Computed values

[r2SCAN meta-GGA] glassy InGaZnO4, In atom (bonded to 4 O and 2 H; to 5 O without the defect; 1.81 Å from the defect) at an O vacancy holding two H (charge 0; as two H on metals; the missing O was bonded to 3 In and 1 Zn; nearest metals In at 1.8 Å, Zn at 2.0 Å, In at 2.2 Å, In at 2.6 Å and Ga at 3.5 Å) (remark: such values missed their lab check, which had only other elements; a learned potential made the glass; includes a lasting rearrangement of the glass): quadrupole coupling C_Q of ¹¹⁵In = 232 MHz, field-gradient asymmetry η = 0.82
[r²SCAN+rVV10//rev-vdW-DF2] surface-bound CH3NCN on silicon-terminated CoSi2(111) (remark: the same calculation in rev-vdW-DF2 missed its lab check): formation energy (against CH4(g), NH3(g) and H2(g)) = 3.41 eV
[HSE06 on r²SCAN geometries] a-InGaO (In:Ga = 1:2), In atom (bonded to 5 O; to 6 O without the defect; 2.59 Å from the defect) at interstitial H (charge -1; as a hydroxyl; nearest metals In at 2.6 Å, In at 2.8 Å, Ga at 2.9 Å, Ga at 3.0 Å and Ga at 3.4 Å) (remark: such values missed their lab check, which had only other elements; a learned potential made the glass; metals trap two of the electrons, and in HSE06 such forms are almost never as stable as charge +1): quadrupole coupling C_Q of ¹¹⁵In = 190 MHz
[HSE06 ΔSCF on r²SCAN+rVV10 geometries] amorphous Al2O3 bearing 7.2 fluorine atoms per square nanometer, surface F atom (bonded to 2 Al; 0.1 Å above the adsorbate-free surface's top heavy atom) beside reacted MoF6 (turned into F6MoO (with O from the slab, on Al)), θ = 0.90 nm⁻² (remark: its lab check passed, but had no case like this; one small patch, and a learned potential made the glass; the surface is metastable, as it has a lower form; other products may be lower): core-level F 1s binding energy (from the vacuum level of the adsorbate-free surface, calibrated to one measured line) = 692.48 eV
[ωB97M-V/SMD//B3LYP-D4 with 12 explicit outer waters] aqueous HP2O7³⁻, singlet, protonated at phosphoryl O; ligand, in any protonation state: pyrophosphate: mean total intrinsic atomic orbital charge on the outer waters = -0.77 e
[ωB97M-V//ωB97X-D3(BJ)] gas-phase ion-pair formation e⁻ + Rh(MeCp)(CO) → Rh(MeCp)⁻ + CO⁺ + e⁻ (remark: not checked against measurements; a ground state's spin is unsure): thermochemical threshold energy at 0 K = 15.50 eV
[r²SCAN+rVV10] CH4 on the hydroxylated (-111) facet of monoclinic-phase ZrO2 bearing 4.5 bridging OH nm⁻², molecular adsorbate, areal density 0.75 nm⁻²: net Bader charge on the adsorbate = 0.00 e, vacuum level shift on adsorption = -0.08 eV
[rev-vdW-DF2//r²SCAN+rVV10] amorphous SiO2 with 4.1 OH per nm², bis(ethylcyclopentadienyl)ruthenium adsorbed on a full inhibitor layer of tris(dimethylamino)(methyl)silane (bound by SiMe(NMe2)3 + H* → SiC5H15N2* + C2H7N; 1.4 per nm²), less one molecule per cell,, 1.45 nm² cell (remark: not checked against measurements; one patch of a glass that a learned potential made; the slab has a lower form): molecular adsorption energy (negative if bound) = -1.07 eV
[RPBE] individual molybdenum atom on otherwise adsorbate-free W2N(001) with a tetragonal β-Mo2N-type lattice (remark: the same calculation in r2SCAN+rVV10 missed its lab check on metal adatoms; the adatom is metastable, as it's lower once it enters or rearranges the surface; the surface is metastable, as it has a lower form): adsorption energy from the free atom (negative if bound) = -3.818 eV
[rev-vdW-DF2] decomposition of adsorbed CHCC(O)CHCCC to adsorbed CHCC(O)CHC and adsorbed C2 on the Ir(211) surface (remark: not checked against measurements): reaction energy (each species adsorbed separately) = -0.69 eV
[r²SCAN + Boltzmann transport with a constant relaxation time] Nb2La3N6 (#139), after r2SCAN structural relaxation (remark: this method missed its lab check on Hall coefficients for a constant mean free path; so anisotropic that a polycrystal's value can lie far from the mean; numerically unsure, as it hardly conducts in one direction): ordinary weak-field Hall coefficient at 295 K (negative if electron-like) (field along a) = -5.15 ×10⁻¹⁰ m³/C, ordinary weak-field Hall coefficient at 295 K (negative if electron-like) (field along c) = -11.9 ×10⁻¹⁰ m³/C, ordinary weak-field Hall coefficient at 295 K (negative if electron-like) (averaged over directions) = -7.39 ×10⁻¹⁰ m³/C
[DD-r²SCAN] diamond cubic Si, B at a substitutional site complexed with Te at a substitutional site, ground-state configuration in each charge state: lowest principal value of the elastic dipole (positive if it expands the crystal) (charge 0) = -3.5 eV, middle principal value of the elastic dipole (positive if it expands the crystal) (charge 0) = -3.5 eV, highest principal value of the elastic dipole (positive if it expands the crystal) (charge 0) = -1.4 eV
[PBEsol ΔSCF on r²SCAN+rVV10 geometries] bare monoclinic HfO2(-111), C atom (in C5HF6O2; bonded to H and 2 C) of reacted hexafluoroacetylacetone (enol) (split into C5HF6O2 (on Hf) and H (on O)), coverage 0.76 per nm² (remark: not checked against measurements; other products may be lower): core-level C 1s binding-energy shift (relative to C bonded to H and 2 C in gaseous Hhfac) = -1.47 eV
[HSE06 hybrid DFT] 4H-SiC (#186), C self-interstitial complexed with an interstitial O atom, 4H polytype, charge -1, spin 1/2, about Cs symmetry, nucleus: Si with 4 C at 1.76 to 1.89 Å, 1.76 Å from the atom with the most spin: net spin on the atom (in its Voronoi cell) = 0.012 electrons, net s spin on the atom (in its PAW sphere) = -0.003 electrons, net p spin on the atom (in its PAW sphere) = -0.009 electrons, net d spin on the atom (in its PAW sphere) = 0.013 electrons
[rev-vdW-DF2] the reaction TiBr3* → TiBr2* + Br* on Si-terminated C49-TiSi2(021) (axes a < c < b): Ti-Br distance in the transition state (breaking bond) = 3.22 Å, magnitude of the transition state's imaginary frequency (rigid slab) = 33 cm-1, net Bader charge on the adsorbate in the transition state = -0.26 e, zero-point correction to the forward barrier = -0.02 eV
[r²SCAN+rVV10] bare Mo(110), C atom (in C4H12NSi; bonded to 3 H and Si; C-Si 1.90 Å) of reacted SiMe3(NMe2) (split into C4H12NSi (on Mo) and CH3 (on Mo)), coverage 0.89 per nm² (remark: other products may be lower): shortest bond length C-H = 1.09 Å, longest bond length C-H = 1.10 Å, height above the adsorbate-free surface's top heavy atom = 3.7 Å
[GGA-PBEsol] CaGe (#63), c < a < b setting: lattice constant a = 4.496 Å, lattice constant b = 10.755 Å, lattice constant c = 3.969 Å [measured: a = 4.57, b = 10.832, c = 3.998 Å (single crystal, 200 K, single-crystal X-ray diffraction, on the paper's own axes)]
[RPBE on rescaled r²SCAN geometries] Al (#225), suspended (111)-oriented film, 1.15 nm in thickness,, 5 layers of atoms, upper face decorated with ordered nitrogen adatoms at an areal density of 7.3 nm⁻²: density of states at the Fermi level (per atom of the conductor) = 0.417 states/(eV atom)
[BEEF-vdW on rev-vdW-DF2 geometries] bare Ru(0001), ordered monolayer of the sulfonic acid C12H26O3S (R-SO3H → RSO3* + ½ H2, R = dodecyl), 4.54 molecules per nm², 2 per cell (remark: this kind of calculation missed its lab check; such changes were mostly too negative): change in work function on coating = -2.82 eV
[HISS] oxygen vacancy near the a-Al2O3/a-SiO2 interface, 2.6 Å from interface 1 in a-Al2O3, coordinated by 3 Al (remark: one site in one model; the glass itself may hold the carrier; not converged with the cell's size; the same calculation in HSE06 missed its lab check): transition level above valence band of amorphous Al2O3 (0/-2) = 6.33 eV
[transition-state theory on HSE06-D3(BJ)//r²SCAN+rVV10] clean mixed-dimer InP(001)-(2×4) surface, reaction AsH2C(CH3)3(g) → AsHC(CH3)3* + H* (dissociative adsorption; AsHC(CH3)3 goes to the In atom and H to the P atom) at the two atoms of one dimer (bare In and bare P), in-plane supercell area 2.77 nm² (remark: r2SCAN+rVV10 missed its lab check on barriers): log10 of the rate constant of crossing the barrier in s⁻¹ (from the adsorbed state, 400 °C) = 4.7, log10 of the rate constant of crossing the barrier in s⁻¹ (from the adsorbed state, 550 °C) = 6.1, log10 of the rate constant of crossing the barrier in s⁻¹ (from the adsorbed state, 700 °C) = 7.2
[GGA-PBEsol] a 2-atom Ti cluster on bare TiN(100), lowest form found, unreacted with the surface (remark: the same calculation in r2SCAN+rVV10 missed its lab check): binding energy per atom against isolated adatoms (positive if bound) = 0.80 eV, energy to detach one atom as an isolated adatom = 1.61 eV, energy per atom relative to the bulk metal = 1.58 eV, binding energy per atom against free atoms (positive if bound) = 4.25 eV
[binary-encounter-Bethe (BEB) theory on Hartree-Fock orbitals with an ωB97M-V threshold] gaseous InCl2(NEtMe), name: dichloro(ethylmethylamido)indium (remark: not checked against measurements): total electron-impact ionization cross section at 10 eV = 0.263 Å², total electron-impact ionization cross section at 12 eV = 0.599 Å², total electron-impact ionization cross section at 15 eV = 2.44 Å², total electron-impact ionization cross section at 20 eV = 6.80 Å², total electron-impact ionization cross section at 30 eV = 13.0 Å², total electron-impact ionization cross section at 50 eV = 18.4 Å²
[HSE06 hybrid DFT] an adatom of Au on the Se face on free-standing monolayer WSSe (Janus 2H) (remark: such values missed their lab check): transition level above valence band (+1/0) = 0.12 eV, transition level below conduction band (+1/0) = 2.11 eV, transition level relative to the vacuum level (+1/0) = -5.69 eV, transition level above valence band (0/-1) = 1.75 eV, transition level below conduction band (0/-1) = 0.49 eV, transition level relative to the vacuum level (0/-1) = -4.06 eV
[r²SCAN+rVV10] Si(110) with all other surface sites terminated by H, reaction SiH2CH3* + H* → SiH2* + CH4(g) (elimination from an adsorbed fragment; the group's CH3 leaves with the other site's H) at two bonded surface atoms (Ge-SiH2CH3 and Ge-H), A_cell = 1.25 nm² (remark: not checked against measurements; the path's product lies well above the lowest): reverse barrier (from the adsorbed products) = 0.88 eV
[r²SCAN ΔSCF on r²SCAN+rVV10 geometries] NH2/NH-terminated β-Si3N4(0001) with 6.0 NH2 nm⁻² and 6.0 NH nm⁻², Hf atom (in C9H17HfN2; bonded to 2 N and 5 C, and to N of the surface) of the adsorbed product of the step N-H* + HfCp(NMe2)3 → N-Hf(C5H5)(NMe2)2* + HNMe2, θ = 0.67 nm⁻² (remark: its lab check passed, but had no case like this; its calibration, in a metal, may not carry over; the product may have lower forms; less sure for a transition metal in a compound): core-level Hf 4f7/2 binding energy (from the vacuum level of the adsorbate-free surface, calibrated to one measured line) = 19.78 eV
[ωB97M-V//ωB97X-D3(BJ)] dissociation of RhClBr⁻ into RhCl⁻ and Br in the gas phase (remark: not checked against measurements; spin-contaminated): dissociation energy at 0 K = 4.41 eV
[harmonic transition-state theory on rev-vdW-DF2] SiHF2* → SiF2* + H* on Co/Si-terminated CoSi(100) (remark: this method missed its lab check on barriers; a stray imaginary mode, so a lower structure may lie near; no saddle was found on the path): log10 of the forward rate constant in s⁻¹ (200 °C) = 12.1, log10 of the forward rate constant in s⁻¹ (300 °C) = 12.5, log10 of the forward rate constant in s⁻¹ (400 °C) = 12.8, log10 of the backward rate constant in s⁻¹ (300 °C, per site at unit coverages) = 13.1
[HSE06 on r²SCAN+rVV10 geometries] La-doped zinc-blende AlN (25% of cations replaced), no applied stress, one SQS realization with cell contents Al36La12N48 (remark: not checked against measurements): highest filled level relative to the wurtzite phase's (aligned at the anions) = -0.26 eV, lowest empty level relative to the wurtzite phase's (aligned at the anions) = 0.08 eV
[ωB97M-V/SMD//B3LYP-D4] Si nitride Si-N scission by HF (Si(NH2)2(OH)-NHSiH3 cluster, aqueous phase), extra explicit waters: 3, etchant: 1 M, mechanism: associative, path: alternative to the lowest found (remark: this method missed its lab check; ωB97M-V's Si-N barriers are far below those from measured etch rates): Gibbs energy barrier at 25 °C (largest rise from the reactants or any minimum reached first) = 52.3 kJ/mol
[r2SCAN meta-GGA] TiAlN2 (I41/amd), Au migration by the interstitial mechanism, an ordered alloy: Bader charge of Au (in the lowest state) = -0.41 e, magnetic moment of Au (in the lowest state) = 0.0 μB, relaxation volume (in the lowest state) = 30.5 Å³, shortest Au-N distance (in the lowest state) = 1.96 Å, shortest Au-Al distance (in the lowest state) = 2.22 Å, shortest Au-Ti distance (in the lowest state) = 2.44 Å
[ωB97M-V/SMD//B3LYP-D4] HOCl + Si(OH)(SiH3)3 reaction yielding HCl + Si(OH)(SiH3)2(OSiH3) in water, un-ionized molecules at 1 M in pure water, without explicit solvation (remark: checked against only a few measurements): Gibbs energy of reaction at 25 °C = -432.4 kJ/mol, electronic energy of reaction = -437.7 kJ/mol